How well do first-principles methods describe K2MgF4 (I4/mmm)?

Lattice constant a
- calculated, PBEsol: 3.965 Å
- calculated, r2SCAN: 3.949 Å
- calculated, PBE: 4.032 Å
- expt.: 3.995 Å (K2NiF4 type)
- expt.: 3.977 Å (tetragonal)

Lattice constant c
- calculated, PBE: 13.33 Å
- calculated, PBEsol: 13.1 Å
- calculated, r2SCAN: 13.12 Å
- expt.: 13.16 Å (tetragonal)
- expt.: 13.179 Å (K2NiF4 type)
- expt.: 13.172 Å (298 K, powder X-ray diffraction)

Density
- calculated, optB86b-vdW: 2.84 g/cm³
- calculated, r²SCAN+rVV10: 2.93 g/cm³
- calculated, PBE: 2.732 g/cm³
- calculated, HSE06: 2.82 g/cm³
- calculated, r²SCAN0: 2.93 g/cm³
- calculated, PBE0: 2.82 g/cm³
- calculated, r2SCAN: 2.88 g/cm³
- calculated, rev-vdW-DF2: 2.83 g/cm³
- calculated, PBEsol: 2.879 g/cm³
- expt.: 2.88 g/cm³ (pycnometry)